Compound  Space group  System  Method  Result  measured
LiSmPd2P2  P-3m1  +1.2% uniaxial strain along [1-100]  DFT-PBEsol  unit-cell parameter a 4.130 Å; c 6.578 Å; volumetric mass density 7.453 g/cm3; mean nearest-neighbor separation 2.533 Å; minimum first-shell distance around Pd 2.410 Å; distance from palladium to the furthest atom in its first coordination sphere 2.597 Å  -
CaAuGa6  P4/mmm  under biaxial strain of -1.5% in the (001) plane  DFT-r2SCAN  unit-cell parameter a 4.343 Å; c 8.234 Å; volumetric mass density 7.006 g/cm3; mean nearest-neighbor separation 2.647 Å; minimum first-shell distance around Ca 3.304 Å; distance from calcium to the furthest atom in its first coordination sphere 3.413 Å  -
PdNi8CuSn2  P3m1  -  DFT-r2SCAN  unit-cell parameter a 4.118 Å; c 10.14 Å; volumetric mass density 9.778 g/cm3; mean nearest-neighbor separation 2.481 Å  -
Pt5NiPdSi2  I-4m2  under biaxial strain of +1% in the (001) plane  DFT-r2SCAN  unit-cell parameter a 3.927 Å; c 18.60 Å; volumetric mass density 13.86 g/cm3; mean nearest-neighbor separation 2.433 Å; minimum first-shell distance around Si 2.386 Å; distance from silicon to the furthest atom in its first coordination sphere 2.416 Å  -
Ni6AlTe2  I4mm  -1.5% uniaxial strain parallel to [001]  DFT-r2SCAN  unit-cell parameter a 3.728 Å; c 18.53 Å; volumetric mass density 8.183 g/cm3; mean nearest-neighbor separation 2.480 Å; minimum first-shell distance around Ni 2.465 Å; distance from nickel to the furthest atom in its first coordination sphere 2.664 Å  -
post-aragonite CaCO3  -  pressurized to 2 GPa  DFT-r2SCAN  unit-cell parameter a 4.935 Å; lattice parameter b 4.857 Å; c 4.287 Å; volumetric mass density 3.235 g/cm3; mean nearest-neighbor separation 1.517 Å; minimum first-shell distance around C 1.281 Å  CaCO3 (calcite, R-3c) at ambient pressure: density = 2.71 g/cm³ (298 K)
NpNi2Si2  I4/mmm  -  DFT-PBEsol  unit-cell parameter a 3.865 Å; c 9.605 Å; volumetric mass density 9.503 g/cm3; mean nearest-neighbor separation 2.423 Å  a = 3.935, c = 9.466 Å (ThCr2Si2 type)
1T-PdTe2  -  -  DFT-r2SCAN  unit-cell parameter a 4.066 Å; c 5.261 Å; volumetric mass density 7.972 g/cm3; mean nearest-neighbor separation 2.719 Å; minimum first-shell distance around Te 2.719 Å; distance from tellurium to the furthest atom in its first coordination sphere 2.719 Å  a = 4.04 Å (CdI2 type), density = 8.29 g/cm³ (CdI2 type, polycrystal)
XeF2  I4/mmm  at 2 GPa  HSE06+D3  unit-cell parameter a 4.117 Å; c 6.994 Å; volumetric mass density 4.742 g/cm3; mean nearest-neighbor separation 1.994 Å; minimum first-shell distance around Xe 1.994 Å; distance from xenon to the furthest atom in its first coordination sphere 1.994 Å  XeF2 (solid, I4/mmm) at ambient pressure: density = 4300 kg/m³ (298 K); XeF2 (tetragonal, I4/mmm) at ambient pressure: a = 4.315, c = 6.99 Å (single crystal, X-ray and neutron diffraction)
Sc2Se2Te  Immm  -  DFT-HSE06  unit-cell parameter a 3.970 Å; lattice parameter b 5.366 Å; c 12.66 Å; volumetric mass density 4.622 g/cm3; mean nearest-neighbor separation 2.733 Å; minimum first-shell distance around Te 2.904 Å  -
Sr3LaSe4  Cmmm  -  DFT-r2SCAN  unit-cell parameter a 8.813 Å; lattice parameter b 12.44 Å; c 4.380 Å; volumetric mass density 4.963 g/cm3; mean nearest-neighbor separation 3.090 Å  -
Na5CuN2  I4/mmm  -0.5% uniaxial strain parallel to [001]  DFT-r2SCAN  unit-cell parameter a 6.714 Å; c 8.124 Å; volumetric mass density 1.873 g/cm3; mean nearest-neighbor separation 2.158 Å; minimum first-shell distance around Na 2.223 Å; distance from sodium to the furthest atom in its first coordination sphere 2.381 Å  -
ScAuIn  P-62m  -  DFT-r2SCAN  unit-cell parameter a 7.640 Å; c 3.632 Å; volumetric mass density 9.678 g/cm3; mean nearest-neighbor separation 2.845 Å  -
V3Cr5  Im-3m  -  DFT-PBEsol  unit-cell parameter a 5.720 Å; volumetric mass density 7.325 g/cm3; mean nearest-neighbor separation 2.477 Å  -
NbMoRu2Co2  Cm  under biaxial strain of -1% in the (001) plane  DFT-r2SCAN  unit-cell parameter a 5.339 Å; lattice parameter b 8.440 Å; c 7.174 Å; volumetric mass density 10.65 g/cm3; mean nearest-neighbor separation 2.561 Å; minimum first-shell distance around Nb 2.555 Å  -
Ca2Co3As4  P4mm  -  DFT-r2SCAN  unit-cell parameter a 4.033 Å; c 9.579 Å; volumetric mass density 5.932 g/cm3; mean nearest-neighbor separation 2.485 Å  -
La4Zn4Al3In  Pm  -  DFT-r2SCAN  unit-cell parameter a 7.751 Å; lattice parameter b 4.698 Å; c 7.804 Å; volumetric mass density 5.920 g/cm3; mean nearest-neighbor separation 2.845 Å; β angle of the conventional unit cell 91.26 degrees  -
InZnVF6  P312  no spin  DFT-r2SCAN  unit-cell parameter a 5.352 Å; c 5.836 Å; volumetric mass density 3.959 g/cm3; mean nearest-neighbor separation 2.043 Å  -
Si3CGe2  Imm2  pressurized to 6 GPa  DFT-r2SCAN  unit-cell parameter a 3.539 Å; lattice parameter b 10.77 Å; c 5.074 Å; volumetric mass density 4.150 g/cm3; mean nearest-neighbor separation 2.047 Å  -
MnAl3  P42/mnm  under biaxial strain of +0.8% in the (001) plane  DFT-PBEsol  unit-cell parameter a 6.248 Å; c 6.542 Å; volumetric mass density 3.534 g/cm3; mean nearest-neighbor separation 2.415 Å; minimum first-shell distance around Mn 2.413 Å; distance from manganese to the furthest atom in its first coordination sphere 2.485 Å  unstrained MnAl3 (phase not stated): density = 3.896 g/cm³ (X-ray)
RbErS2  R-3m  pressurized to 6 GPa  DFT-PBEsol  unit-cell parameter a 3.858 Å; c 21.86 Å; volumetric mass density 5.601 g/cm3; mean nearest-neighbor separation 2.773 Å; minimum first-shell distance around Er 2.654 Å; distance from erbium to the furthest atom in its first coordination sphere 2.654 Å  RbErS2 (R-3m) at ambient pressure: a = 4.026, c = 22.802 Å (293 K, diffraction)
FeRh2In  P4/mmm  -  DFT-PBEsol  unit-cell parameter a 3.089 Å; c 6.125 Å; volumetric mass density 10.69 g/cm3; mean nearest-neighbor separation 2.632 Å  -
Ir2Pd2CoNi3Si4  Fmm2  C2 order  DFT-r2SCAN  unit-cell parameter a 7.021 Å; lattice parameter b 6.972 Å; c 12.09 Å; volumetric mass density 10.60 g/cm3; mean nearest-neighbor separation 2.303 Å  -
epsilon-Co3N  -  -  DFT-PBEsol  unit-cell parameter a 4.464 Å; c 4.276 Å; volumetric mass density 8.587 g/cm3; mean nearest-neighbor separation 1.847 Å  Co3N (hexagonal close-packed): density = 7.92 g/cm³
PbZnS2  R-3m  at 1.5 GPa  DFT-r2SCAN  unit-cell parameter a 3.833 Å; c 19.43 Å; volumetric mass density 6.786 g/cm3; mean nearest-neighbor separation 2.666 Å  -
Y2AuMg  Fm-3m  under biaxial strain of -2% in the (111) plane  DFT-r2SCAN  unit-cell parameter a 7.279 Å; volumetric mass density 6.880 g/cm3; mean nearest-neighbor separation 3.123 Å; minimum first-shell distance around Au 3.119 Å; distance from gold to the furthest atom in its first coordination sphere 3.248 Å; out-of-plane strain normal to (111) 1.538 %  -
Ti3ZrBi2P2  P3m1  ordered P3m1 structure with 27% unlike-atom pairs  DFT-r2SCAN  unit-cell parameter a 3.725 Å; c 13.05 Å; volumetric mass density 7.572 g/cm3; mean nearest-neighbor separation 2.588 Å  -
Cu2CdSiS4  Pmn21  -  DFT-HSE06  unit-cell parameter a 7.645 Å; lattice parameter b 6.500 Å; c 6.266 Å; volumetric mass density 4.222 g/cm3; mean nearest-neighbor separation 2.232 Å; minimum first-shell distance around Cd 2.537 Å  a = 7.6, b = 6.48, c = 6.25 Å (diffraction, on the paper's own axes), density = 4.27 g/cm³ (orthorhombic, X-ray density)
SrPbCu4O6  C2/m  -  DFT-r2SCAN  unit-cell parameter a 7.841 Å; lattice parameter b 7.130 Å; c 6.109 Å; volumetric mass density 6.624 g/cm3; mean nearest-neighbor separation 2.022 Å; β angle of the conventional unit cell 108.8 degrees  -
Ag2Cu3CoSn2  Pm  pressurized to 2 GPa  DFT-r2SCAN  unit-cell parameter a 4.634 Å; lattice parameter b 4.398 Å; c 5.925 Å; volumetric mass density 9.663 g/cm3; mean nearest-neighbor separation 2.635 Å; minimum first-shell distance around Ag 2.641 Å  -
PdAgCuS4  Imma  pressurized to 1.5 GPa  DFT-r2SCAN  unit-cell parameter a 6.658 Å; lattice parameter b 7.056 Å; c 10.93 Å; volumetric mass density 5.255 g/cm3; mean nearest-neighbor separation 2.342 Å; minimum first-shell distance around Ag 2.428 Å  -
cinnabar-type HgSe  P3221  -  r²SCAN+D3(BJ)  unit-cell parameter a 4.320 Å; c 9.813 Å; volumetric mass density 8.783 g/cm3  HgSe (F-43m): density = 8.25 g/cm³ (300 K)